DFT results

We ran HSE06+BSE on C₇H₆N₂ [P2₁] and found that its binding energy E_bind of the lowest momentum-direct exciton is 1.385 eV, its lowest bright exciton energy is 3.133 eV and its refractive index at λ = 589 nm from the Bethe–Salpeter equation is 1.942.

We ran DFT-HSE06 on Ag₄TeO₄S [P2₁3] (under 10 GPa) and found that its calculated energy band gap is 2.19 eV.

When wurtzite ZnS [P6₃mc] is calculated with PBE0, the volume per atom is 19.9 Å3/atom. As measured, it has a volume of 19.81 Å³/atom (diffraction).

We ran GW (G0W0 from r2SCAN) on HgGaCl₄ [P1̄] (uniaxial [100] strain of +1.2%) and found that its calculated energy band gap is 5.22 eV.

We ran DFT-HSE06 on In₂Ga₃AlAs₆ [C222] ((001) in-plane biaxial strain of -1.5%) and found that its calculated energy band gap is 1.18 eV.

When CsK₂I₃ [P3̄m1] is calculated with AM05, the conduction-band effective mass is 0.35 m_e.

When ZrTiSi₂ [Pmm2] is calculated with DFT-r2SCAN, the E_f is -0.52 eV per atom.

We ran WC on Ba₂Ca₂Sb₂Se [I4/mmm] and found that its conduction-band effective mass is 0.21 m_e.